First-principles data

ruthenium cobalt iridium silicide (RuCoIrSi6) (space group Imm2)
functional: PET-OMat-S (machine-learned potential)
polycrystalline shear modulus in the Voigt-Reuss-Hill approximation: 60.75 GPa
polycrystalline Young's modulus (Hill): 162.7 GPa
Poisson's ratio (Voigt–Reuss–Hill average): 0.339
polycrystalline longitudinal elastic wave velocity vl: 6.084 km/s
speed of sound (shear waves, polycrystal): 3.005 km/s
θD from elastic constants: 414.0 K

Hg3SSeTe (space group P3m1)
functional: PBE+D3
polycrystalline shear modulus in the Voigt-Reuss-Hill approximation: 10.22 GPa
polycrystalline Young's modulus (Hill): 28.56 GPa
stiffness matrix element C11: 65.23 GPa
stiffness matrix element C12: 38.20 GPa
stiffness matrix element C13: 34.42 GPa
stiffness matrix element C33: 73.65 GPa

magnesium zinc oxide (MgZnO2) (space group P3m1)
functional: GGA-PBE
polycrystalline shear modulus in the Voigt-Reuss-Hill approximation: 42.27 GPa
polycrystalline Young's modulus (Hill): 113.6 GPa
E − E(R3m): -22.04 meV atom⁻¹

AlInGa2O6 (space group R3)
functional: MACE-MPA-0 (machine-learned potential)
polycrystalline shear modulus in the Voigt-Reuss-Hill approximation: 84.93 GPa
polycrystalline Young's modulus (Hill): 220.8 GPa
stiffness matrix element C11: 334.8 GPa
stiffness matrix element C12: 148.6 GPa
stiffness matrix element C13: 103.8 GPa
stiffness matrix element C33: 284.6 GPa

InAl2P2As (space group Imm2)
functional: GGA-PBEsol
polycrystalline shear modulus in the Voigt-Reuss-Hill approximation: 38.63 GPa
polycrystalline Young's modulus (Hill): 98.98 GPa
Poisson's ratio (Voigt–Reuss–Hill average): 0.281
calculated Vickers hardness (empirical relation): 5.834 GPa
polycrystalline longitudinal elastic wave velocity vl: 5.837 km/s

intermetallic Fe3CoPt3 (space group Cm)
functional: EAM (force field)
polycrystalline shear modulus in the Voigt-Reuss-Hill approximation: 35.21 GPa
polycrystalline Young's modulus (Hill): 98.24 GPa
Poisson's ratio (Voigt–Reuss–Hill average): 0.395
polycrystalline longitudinal elastic wave velocity vl: 3.621 km/s
speed of sound (shear waves, polycrystal): 1.508 km/s
θD from elastic constants: 219.2 K

fluorite-type NbH2 (space group Fm-3m)
functional: PET-OMat-S (machine-learned potential)
polycrystalline shear modulus in the Voigt-Reuss-Hill approximation: 74.40 GPa
polycrystalline Young's modulus (Hill): 197.8 GPa
stiffness matrix element C11: 272.6 GPa
stiffness matrix element C12: 153.2 GPa
stiffness matrix element C44: 86.18 GPa
Poisson's ratio (Voigt–Reuss–Hill average): 0.329

wurtzite GaAs (space group P63mc)
functional: PBE+D3(BJ)
polycrystalline shear modulus in the Voigt-Reuss-Hill approximation: 41.89 GPa
polycrystalline Young's modulus (Hill): 104.3 GPa
stiffness matrix element C11: 130.0 GPa
stiffness matrix element C12: 44.72 GPa
stiffness matrix element C13: 27.79 GPa
experiment: GaAs (F-43m): shear modulus 46.6 GPa, Young's modulus 117 GPa

In2GaAl2As5 (space group Imm2)
functional: PET-OMat-S (machine-learned potential)
polycrystalline shear modulus in the Voigt-Reuss-Hill approximation: 32.36 GPa
polycrystalline Young's modulus (Hill): 81.72 GPa

gallium aluminum phosphide (GaAlP2) (space group R3m)
functional: GFN1-xTB (tight binding)
polycrystalline shear modulus in the Voigt-Reuss-Hill approximation: 38.16 GPa
polycrystalline Young's modulus (Hill): 96.64 GPa
stiffness matrix element C11: 127.4 GPa
stiffness matrix element C12: 44.36 GPa
stiffness matrix element C13: 35.63 GPa
stiffness matrix element C33: 133.8 GPa

MgCdZn4O6 (space group R3)
functional: CHGNet 0.3.0 (machine-learned potential)
polycrystalline shear modulus in the Voigt-Reuss-Hill approximation: 27.41 GPa
polycrystalline Young's modulus (Hill): 75.95 GPa
stiffness matrix element C11: 151.6 GPa
stiffness matrix element C12: 100.5 GPa
stiffness matrix element C13: 85.65 GPa
stiffness matrix element C33: 149.3 GPa

BaI2 (barium diiodide) (space group Fm-3m)
functional: GGA-PBEsol
polycrystalline shear modulus in the Voigt-Reuss-Hill approximation: 8.06 GPa
polycrystalline Young's modulus (Hill): 21.58 GPa
stiffness matrix element C11: 41.58 GPa
stiffness matrix element C12: 12.76 GPa
stiffness matrix element C44: 5.35 GPa

CdHgS2 (space group P-4m2)
functional: PET-OMat-S (machine-learned potential)
polycrystalline shear modulus in the Voigt-Reuss-Hill approximation: 17.11 GPa
polycrystalline Young's modulus (Hill): 46.16 GPa
stiffness matrix element C11: 79.95 GPa
stiffness matrix element C12: 28.44 GPa
stiffness matrix element C13: 44.59 GPa
stiffness matrix element C33: 63.36 GPa

intermetallic PtRhCo2 (space group R-3m)
functional: MACE-MPA-0 (machine-learned potential)
polycrystalline shear modulus in the Voigt-Reuss-Hill approximation: 112.2 GPa
polycrystalline Young's modulus (Hill): 289.0 GPa
stiffness matrix element C11: 416.2 GPa
stiffness matrix element C12: 166.5 GPa
stiffness matrix element C13: 127.3 GPa
stiffness matrix element C33: 380.6 GPa

cadmium zinc sulfide (CdZnS2) (space group P3m1)
functional: GGA-PBE
polycrystalline shear modulus in the Voigt-Reuss-Hill approximation: 22.13 GPa
polycrystalline Young's modulus (Hill): 58.99 GPa
stiffness matrix element C11: 86.73 GPa
stiffness matrix element C12: 44.72 GPa
stiffness matrix element C13: 39.45 GPa

Al2AsSb (space group F-43m)
functional: MACE-MPA-0 (machine-learned potential)
polycrystalline shear modulus in the Voigt-Reuss-Hill approximation: 27.96 GPa
polycrystalline Young's modulus (Hill): 72.68 GPa
highest phonon frequency at q = 0 for the cell used in the calculation: 317.0 cm⁻¹
energy difference ΔE with respect to the P-4m2 ordered configuration: 0.160 meV atom⁻¹

Al5NP4 (space group Imm2)
functional: GFN1-xTB (tight binding)
polycrystalline shear modulus in the Voigt-Reuss-Hill approximation: 37.57 GPa
polycrystalline Young's modulus (Hill): 95.95 GPa

CdHgSSe (space group Pmm2)
functional: GGA-PBEsol
polycrystalline shear modulus in the Voigt-Reuss-Hill approximation: 15.19 GPa
polycrystalline Young's modulus (Hill): 41.78 GPa
Poisson's ratio (Voigt–Reuss–Hill average): 0.375
polycrystalline longitudinal elastic wave velocity vl: 3.398 km/s
speed of sound (shear waves, polycrystal): 1.518 km/s
θD from elastic constants: 170.6 K

sodium scandium bismuth antimonide (NaScBi2Sb2) (space group Amm2)
functional: PET-MAD-S 1.6 (machine-learned potential)
polycrystalline shear modulus in the Voigt-Reuss-Hill approximation: 9.80 GPa
polycrystalline Young's modulus (Hill): 26.77 GPa

copper zinc sulfide (Cu3Zn2S5) (space group I4/mmm)
functional: SevenNet-l3i5 (machine-learned potential)
polycrystalline shear modulus in the Voigt-Reuss-Hill approximation: 28.67 GPa
polycrystalline Young's modulus (Hill): 77.92 GPa
stiffness matrix element C11: 131.6 GPa
stiffness matrix element C12: 69.26 GPa
stiffness matrix element C13: 74.42 GPa
stiffness matrix element C33: 129.8 GPa

ZnSiN2 (space group R3m)
functional: DFT-LDA
polycrystalline shear modulus in the Voigt-Reuss-Hill approximation: 96.57 GPa
polycrystalline Young's modulus (Hill): 249.5 GPa
stiffness matrix element C11: 356.1 GPa
stiffness matrix element C12: 129.8 GPa
stiffness matrix element C13: 106.3 GPa

PtCoGeSi (space group Pmn21)
functional: PET-OMat-S (machine-learned potential)
polycrystalline shear modulus in the Voigt-Reuss-Hill approximation: 67.59 GPa
polycrystalline Young's modulus (Hill): 178.3 GPa

CoCu3 (space group R-3m)
functional: EAM (force field)
polycrystalline shear modulus in the Voigt-Reuss-Hill approximation: 53.77 GPa
polycrystalline Young's modulus (Hill): 142.3 GPa
stiffness matrix element C11: 233.9 GPa
stiffness matrix element C12: 99.93 GPa
stiffness matrix element C13: 75.82 GPa
stiffness matrix element C33: 239.0 GPa

cubic perovskite SrNbO3 (space group Pm-3m)
functional: SevenNet-l3i5 (machine-learned potential)
polycrystalline shear modulus in the Voigt-Reuss-Hill approximation: 69.65 GPa
polycrystalline Young's modulus (Hill): 183.8 GPa
stiffness matrix element C11: 333.2 GPa
stiffness matrix element C12: 87.46 GPa
stiffness matrix element C44: 46.71 GPa
Poisson's ratio (Voigt–Reuss–Hill average): 0.319